First-principles data

Be5In2S8 (P2/m) by r²SCAN => ρ 3.28 g/cm³, cohesive energy (E_coh) 4.16 eV/atom
AuVF7 (P1) by r²SCAN+U => maximum local moment m_max 0.32 Bohr magnetons, saturation magnetization 0.00 T, energy of the lowest non-ferromagnetic order relative to the ferromagnetic state -21.1 meV per magnetic atom
LaAuSn (F-43m) by r²SCAN => ρ 8.93 g/cm³, energy relative to competing phases -78 meV per atom, cohesive energy (E_coh) 4.47 eV/atom
Chevrel-phase TlMo6S8 by r²SCAN => magnetization M 0.00 μB per atom
RuSbAs (Pmn21) by r²SCAN => magnetization M 0.00 μB per atom
La2YScO6 (P21/c) by PBE => ρ 5.81 g/cm³, energy relative to competing phases 30 meV per atom, cohesive energy (E_coh) 7.03 eV/atom
LaRh6Ge4 (P-6m2) by r²SCAN => formation energy -0.79 eV/atom
MgP4 (P41212) by r²SCAN => formation energy -0.40 eV/atom
FeO(OH) (I212121) by r²SCAN+U => ρ 2.44 g/cm³, energy relative to competing phases 190 meV per atom; vs lab value: FeO(OH) (orthorhombic): density = 4.26 g/cm³ (298 K)
ZnNi3O4 (R-3m) by r²SCAN => magnetization M 0.00 μB per atom
Sr2CaF6 (P-3m1) by r²SCAN => formation energy -4.23 eV/atom
Nb2VN5 (Cmcm) by r²SCAN => ρ 5.28 g/cm³, energy relative to competing phases 174 meV per atom, cohesive energy (E_coh) 6.07 eV/atom
CuInMo2O8 (C2/m) by r²SCAN => formation energy -1.83 eV/atom
CsCa(OH)3 (P1) by HSE06 => theoretical electronic band gap 6.13 eV
CaMn4Au3O12 (Im-3) by r²SCAN+U => maximum local moment m_max 3.40 Bohr magnetons, saturation magnetization 0.82 T, absolute spin polarisation at the Fermi level 100 %, energy of the lowest non-ferromagnetic order relative to the ferromagnetic state 47 meV per magnetic atom
NaMgSb (P4/nmm) by r²SCAN => formation energy -0.66 eV/atom
Ba3PtSn (Pnma) by r²SCAN => magnetization M 0.00 μB per atom
Sr4Au9In13 (P-6m2) by r²SCAN => magnetization M 0.00 μB per atom
YMnFeO4 (R3m) by r²SCAN+U => magnetization M 0.00 μB per atom
Ba4CdS5 (I4/m) by r²SCAN => formation energy -2.00 eV/atom
YNi3P2 (P6/mmm) by r²SCAN => formation energy -0.78 eV/atom
KLi2CuS2 (I4mm) by r²SCAN+rVV10 => theoretical electronic band gap 3.06 eV
SrMnSn (P4/nmm) by r²SCAN+rVV10 => ρ 5.24 g/cm³, energy relative to competing phases -7 meV per atom, cohesive energy (E_coh) 3.51 eV/atom, D(EF) 0.00 per eV per atom
RbTiCl3 (P63/mmc) by r²SCAN+rVV10 => energy relative to competing phases -37 meV per atom
Rb2Na9LiO6 (Pm) by r²SCAN => ρ 2.99 g/cm³, energy relative to competing phases 30 meV per atom, cohesive energy (E_coh) 2.99 eV/atom
YRu2 (Fd-3m) by r²SCAN => magnetization M 0.11 μB per atom
Zn3Mn2F12 (C2/m) by r²SCAN+U+rVV10 => ρ 4.35 g/cm³, energy relative to competing phases 29 meV per atom
Fe5Se6 (Pmm2) by r²SCAN => magnetization M 0.00 μB per atom
YSn2IF6 (R-3m) by HSE06 => volume 24.2 Å3/atom
MgB4 (Imma) by r²SCAN => volume 8.5 Å3/atom; vs lab value: MgB4 (Pnma): volume = 9.04 Å³/atom (diffraction)
La5Y4Mg11 (P4/mmm), spin polarization neglected by r²SCAN => formation energy -0.09 eV/atom
rocksaline MgWN2 by r²SCAN+rVV10 => modulus of rigidity 219 GPa, E-modulus 522 GPa